Simulation summary

Ag2Ga2MgY2 in P1, Cm order by PET-OMat-S (machine-learned potential) => mean atomic volume 21.3 Å³ per atom
C7H8N2O2 in Cc by HSEsol => theoretical E_g^dir 2.728 eV [experimental value: optical gap 2.49 eV (powder, diffuse reflectance)]